Q: What does hybrid DFT (HSE06) give for V4Al5 (space group No. 139)?
A: The density of states N(E) averaged over approximately E_F ± 0.4 eV is 0.442 states/eV per atom.

Q: What does DFT-PBEsol give for the (110) surface of TaNb2Mo3 (space group P4/mmm) (9.0 Å film)?
A: The density of states N(E) averaged over approximately E_F ± 0.2 eV is 0.895 states/eV per atom.

Q: What does optB88-vdW give for a 2D sheet of Cu2CrS4 (space group No. 121) (layer count 1)?
A: The EA is 5.2 eV.

Q: What does DFT (LDA) give for Mg6Rh2Pd (space group No. 164) (remark: doubtful: it includes the strain energy of another functional's geometry)?
A: The ΔH_f is -0.4 eV per atom.

Q: What does PET-OMat-S (machine-learned potential) give for V_Li^× in Li2MgI4 (space group No. 65) (42-site supercell, all Δμ = 0 relative to the elemental phases)?
A: The E_f is 1.9 eV.

Q: What does DFT (r2SCAN) give for In_Sn (site 2 of 8) in Sn8Si7C (space group No. 8) (1 out of 24)?
A: The calculated E_gap (HOMO-LUMO) is 0.000 eV.

Q: What does N12-SX give for Ta3Si5C8 (space group No. 156)?
A: The density of states N(E) averaged over approximately E_F ± 0.4 eV is 0.213 states/eV per atom.

Task: estimate the r²SCAN+rVV10 result for a vanadium substitutional on niobium in NbW3Mo2C3 (space group No. 156) (1 out of 4).
Answer: substitution energy 0.1 eV

Q: What does rMS-RPBEl give for a strontia(10-11) slab (space group No. 194) (slab thickness = 6.0 Å)?
A: The ionization energy is 4.2 eV.

Q: What does SevenNet-0 (machine-learned potential) give for NaHfZr2O6 (space group No. 8)?
A: The atomic volume is 13 Å^3/atom.

Task: estimate the DFT-PBEsol result for Au substituting for Si in Mn3Si (space group Fm-3m) (1 in 8) (remark: doubtful).
Answer: cell length a 5.610 angstrom, avg. dopant–NN distance (8 neighbors) 2.550 angstrom and atomic volume change ΔΩ/Ω_0 2.468 %

Task: estimate the DFT (LDA) result for a neutral Si vacancy (next to 3 Ge, 2 Mo, 2 Si and 3 W) in W2MoGe3Si3 (space group Cm) (27-atom cell).
Answer: density of states N(E) averaged over approximately E_F ± 0.4 eV 0.367 states/eV per atom

Task: estimate the DFT (r2SCAN) result for a CaAuAl(100) slab (space group No. 129) (slab thickness = 15.0 Å).
Answer: specific surface energy 1.0 J/m²

Task: estimate the DFT (r2SCAN) result for Te_I in Mo3S3I (space group No. 148) (1 out of 4).
Answer: cell length a 9.672 angstrom, c-axis length 10.56 angstrom, avg. dopant–NN distance (3 neighbors) 2.739 angstrom and atomic volume change ΔΩ/Ω_0 -1.175 %

Q: What does SevenNet-0 (machine-learned potential) give for Y3Cu4SiGe3 (space group No. 44)?
A: The polycrystalline transverse sound velocity is 2.375 km/s and the Debye temperature from elastic constants is 305.0 K.

Task: estimate the r²SCAN+rVV10 result for MgNiO3 (space group No. 148).
Answer: calculated E_g^dir 1.746 eV

Task: estimate the DFT (r2SCAN) result for an Ir4RhAl5(110) slab (space group No. 123) (slab thickness = 4.2 Å).
Answer: specific surface energy 2.3 J/m²

Q: What does WC give for a CoPt5(10-10) slab (space group No. 189) (slab thickness = 16.4 Å)?
A: The magnetic moment per atom is 0.6 μB per atom.

Q: What does PET-OMAD-S+D3(BJ) (machine-learned potential) give for a 2D sheet of Al2Se5 (space group No. 12) (N = 4 layers)?
A: The cleavage energy E_cl is 0.5 J/m².

Task: estimate the AM05 result for V_Sb^× in Sc6WSb2 (space group No. 157) (27-site supercell, all Δμ = 0 relative to the elemental phases) (remark: doubtful: it includes the strain energy of another functional's geometry).
Answer: E_f 3.9 eV

Task: estimate the vdW-DF2 result for V_Hf^× (8-fold site) in Hf3TaRu2 (space group No. 123) (24-site supercell, all Δμ = 0 relative to the elemental phases) (remark: doubtful: it includes the strain energy of another functional's geometry).
Answer: E_f 2.7 eV

Task: estimate the hybrid DFT (HSE06) result for UPS (space group No. 129).
Answer: largest local spin magnetic moment μ_spin 2.027 μ_B
Experimentally, it has an ordered moment of 1.6 μB (ZrSiS type, for U).

Task: estimate the DFT-PBEsol result for Sc2Pt4SiGe (space group Amm2).
Answer: atomic volume 16 Å^3/atom

Q: What does DFT-PBEsol give for a NbGa(110) slab (space group No. 141) (slab thickness = 7.7 Å)?
A: The specific surface energy is 1.9 J/m².

Task: estimate the DFT-PBEsol result for Mn substituting for Ru in SrRuNiO6 (space group P312) (25% Mn).
Answer: density of states N(E) averaged over approximately E_F ± 0.4 eV 0.470 states/eV per atom, spin polarization near the Fermi level 39.59 %, net μ_spin per cell 6.937 μ_B and largest local spin magnetic moment μ_spin 1.585 μ_B

Task: estimate the DFT (r2SCAN) result for CdZr3 (space group No. 69).
Answer: B_0 96 GPa

Task: estimate the DFT-PBEsol result for a Ga2S2Te(010) slab (space group No. 9) (slab thickness = 13.9 Å).
Answer: specific surface energy 0.6 J/m²

Task: estimate the DFT-PBEsol result for a (100) film of CoSe2 (about 9 Å thick, with Te for the outermost Se).
Answer: mean NN distance 2.306 angstrom, geometric thickness (center to center of the outermost atoms) 7.891 angstrom and substituent–host nearest-neighbor distance in the film 2.452 angstrom

Task: estimate the DFT-PBEsol result for As substituting for Se in NpOSe (space group P4/nmm) (1 in 8).
Answer: net μ_spin per cell 23.17 μ_B and largest local spin magnetic moment μ_spin 2.678 μ_B

Q: What does vdW-DF2 give for a Zr4C2SbS(11-20) slab (space group No. 187) (slab thickness = 6.8 Å)?
A: The work function Φ is 3.5 eV.

Task: estimate the r²SCAN+rVV10 result for La2Ni7 (space group R-3m).
Answer: density of states N(E) averaged over approximately E_F ± 0.4 eV 0.802 states/eV per atom, spin polarization near the Fermi level -32.12 % and largest local spin magnetic moment μ_spin 0.453 μ_B
As measured, La2Ni7 (hexagonal Ce2Ni7 type, P63/mmc) has an ordered moment of 0.12 μB (single crystal, for Ni, magnetization).

Q: What does hybrid DFT (HSE06) give for YSn2 (space group No. 70)?
A: The atomic volume is 28 Å^3/atom.